terbium nickel germanide TbNiGe (space group Pnma) by DFT (r2SCAN) → Ni-site V_zz 3.07 ×10²¹ V/m², η of the EFG at Ni 0.82, modulus of the nickel nuclear quadrupole coupling e²Qq/h 12.0 MHz, highest Ni NQR frequency 6.66 MHz, Ge-site V_zz 6.41 ×10²¹ V/m², η of the EFG at Ge 0.25
potassium magnesium bromide K3MgBr6 (space group Cmc2_1) by r2SCAN+rVV10 → V/N 36.1 A^3/atom
thorium arsenide Th3As4 (space group I-43d) by hybrid DFT (HSE06) → calculated bandgap 0.59 eV; vs experiment: band gap 0.43 eV (experimental value quoted from the Gmelin handbook)
Hf-Mn-Pt compound Hf6MnPt2 (space group Amm2) by DFT (r2SCAN) → ρλ along the worst axis 39.5 ×10⁻¹⁶ Ω m², transport spin polarization P_t 11 %